At the r2SCAN meta-GGA level, AlIrRuTa [Pmmm, orthorhombic] shows a formation energy of -0.70 eV per atom.

According to r²SCAN+rVV10, Ge<sub>3</sub>S<sub>5</sub>Se [Cm, monoclinic] ((001) in-plane biaxial strain of +1%) has a lowest optical phonon at the zone centre (negative if imaginary) of 75.71 cm⁻¹.

According to HSE12, LaO<sub>2</sub> [C2/m, monoclinic] (remark: without LO-TO splitting) has a highest zone-center phonon of 966 cm⁻¹.

At the r²SCAN+D3(BJ) level, Al<sub>2</sub>In<sub>3</sub>N<sub>3</sub>As<sub>2</sub> [R3m, rhombohedral] shows a formation energy of -0.24 eV per atom.

According to r2SCAN meta-GGA, ZnNiBa [P6<sub>3</sub>/mmc, hexagonal] has a density of states within about 0.2 eV of the Fermi level of 0.490 states/eV per atom, a Drude plasma energy (mean over directions) of 3.803 eV, a Drude plasma energy (in the basal plane) of 3.985 eV, a Drude plasma energy (along c) of 3.410 eV, a resistivity times mean free path, ρλ (mean over directions) of 19.02 10⁻¹⁶ Ω m² and a resistivity times mean free path, ρλ (in the basal plane) of 17.93 10⁻¹⁶ Ω m².

At the r2SCAN meta-GGA level, ZnHg<sub>2</sub>CdS<sub>4</sub> [Cm, monoclinic] (ε_[100] = -1.5%, uniaxial) shows an energy relative to the unstrained cell of 1.197 meV/atom and a uniaxial stress, positive in tension of -1.051 GPa.

According to AM05, ZnMgGe [F-43m, cubic] has a density of states within about 0.2 eV of the Fermi level of 0.184 states/eV per atom and a mean Fermi velocity of 8.535 10⁵ m/s.

At the HSE06 hybrid DFT level, Li<sub>5</sub>NBr<sub>2</sub> [Immm, orthorhombic] (under an applied pressure of 4 GPa) shows a calculated smallest direct gap of 3.616 eV.

According to r2SCAN meta-GGA, CdMg<sub>3</sub>Ge<sub>8</sub> [R-3m, rhombohedral] has a density of 4.989 g/cm³, a mean distance to the nearest neighbour of 2.642 Å, a lattice constant a of 7.853 Å, a lattice constant c of 14.33 Å, a mean distance from Mg to its 8 nearest neighbours of 2.909 Å and a mean distance from Cd to its 8 nearest neighbours of 2.949 Å.

At the HISS level, Hf5S3Se5Te2 [P3m1] (+3% biaxial strain in the (0001) plane) shows a calculated band gap of 0.61 eV.

At the r2SCAN meta-GGA level, Pt<sub>5</sub>YAs [P4/mmm, tetragonal] shows a density of states within about 0.2 eV of the Fermi level of 0.274 states/eV per atom.

At the GFN1-xTB (tight binding) level, Ru<sub>7</sub>Ti [Fm-3m, cubic] shows a volume of 14.2 Å³ per atom.

According to SevenNet-l3i5 (machine-learned potential), LiRbI<sub>2</sub>O<sub>6</sub> [Pm, monoclinic] has a formation energy of -0.94 eV per atom.

At the r²SCAN+rVV10+SOC level, Pb<sub>3</sub>CaBa<sub>2</sub>S<sub>6</sub> [C2/m, monoclinic] shows a volume of 27.9 Å³ per atom.

When unstrained BeO (P63mc) is measured, the band gap is 10.6 eV. According to r²SCAN+D3(BJ), BeO [P42/mnm] (+3% biaxial strain in the (110) plane) has a calculated band gap of 7.61 eV.

According to DFT (PBEsol), SnCuYSe<sub>3</sub> [Ama2, orthorhombic] has a hole mass (harmonic mean over directions) of 0.695 m_e and a highest zone-centre vibration of the computed cell of 199.7 cm⁻¹.

At the r2SCAN meta-GGA level, Al<sub>2</sub>Co<sub>3</sub>W [P4/mmm, tetragonal] ((001) in-plane biaxial strain of +1.5%) shows a lowest optical phonon at the zone centre (negative if imaginary) of 124.2 cm⁻¹.

At the r2SCAN meta-GGA level, Cd<sub>2</sub>MgSeSTe [Cm, monoclinic] shows an electron effective mass of 0.16 electron masses.

According to DFT (PBEsol), Pb<sub>2</sub>SSe [I4<sub>1</sub>/amd, tetragonal] (under an applied pressure of 1 GPa) has a lowest optical phonon at the zone centre (negative if imaginary) of 37.16 cm⁻¹.

According to r2SCAN meta-GGA, Al<sub>3</sub>InP<sub>2</sub>As<sub>2</sub> [P-4m2, tetragonal] (ε_[110] = +2%, uniaxial) has an energy relative to the unstrained cell of 2.300 meV/atom and a uniaxial stress, positive in tension of 1.658 GPa.

According to r2SCAN meta-GGA, Zn2Hg2SSeTe2 [Fmm2] has a density of 6.683 g/cm³, a mean distance to the nearest neighbour of 2.518 Å, a lattice constant a of 8.490 Å, a lattice constant b of 8.628 Å, a lattice constant c of 12.19 Å and a mean distance from Hg to its 4 nearest neighbours of 2.722 Å.

According to HSE06 hybrid DFT, In<sub>2</sub>GeBr<sub>2</sub>I<sub>2</sub> [C2/m, monoclinic] (keeping the In<sub>2</sub>SnBr<sub>2</sub>I<sub>2</sub> lattice) has a calculated band gap of 1.80 eV.

According to DFT (PBEsol), SrBa<sub>5</sub>Te<sub>2</sub>Se<sub>4</sub> [C2/m, monoclinic] has a lowest optical phonon at the zone centre (negative if imaginary) of 49.05 cm⁻¹, a mean electronic relative permittivity of 5.841 and a long-wavelength refractive index (mean over directions) of 2.417.

According to HSE06 hybrid DFT, LuO [P6<sub>3</sub>/mmc, hexagonal] (keeping the ScO lattice) (remark: doubtful) has a mean Fermi velocity of 7.197 10⁵ m/s.

At the r²SCAN+D4 level, Bi2Sb2SeSTe4 [P2/m, no. 10] (remark: doubtful: it includes the strain energy of another functional's geometry) shows a formation energy of -0.27 eV per atom.

At the r²SCAN+SOC level, LiAgPbF6 [P312] (remark: doubtful) shows a hole mass (harmonic mean over directions) of 5.597 m_e.

At the WC level, AlAg<sub>3</sub> [Imm2, orthorhombic] shows a density of states within about 0.2 eV of the Fermi level of 0.273 states/eV per atom and a mean Fermi velocity of 10.33 10⁵ m/s.

When CrCl3 (R-3) is measured, the ordered moment is 2.86 μB (for Cr, at 5.5 K, by neutron diffraction, on a single crystal). At the DFT (PBEsol) level, CrCl<sub>3</sub> [R-3c, rhombohedral] shows a largest spin moment on one atom of 2.603 μB.

According to r2SCAN meta-GGA, Ag<sub>2</sub>MgSiSe<sub>4</sub> [Pmn2<sub>1</sub>, orthorhombic] has a calculated band gap of 1.40 eV.

According to MACE-MPA-0 (machine-learned potential), Hf<sub>2</sub>Si<sub>3</sub>C<sub>5</sub> [I-4m2, tetragonal] (remark: without LO-TO splitting) has a highest zone-center phonon of 695 cm⁻¹.

According to BEEF-vdW, HgCs<sub>2</sub>Cl [Cmcm, orthorhombic] has a formation energy of -1.15 eV per atom.

According to HSE03, Ti<sub>2</sub>ZrHfSi<sub>2</sub> [Cm, monoclinic] has a density of states within about 0.2 eV of the Fermi level of 0.385 states/eV per atom.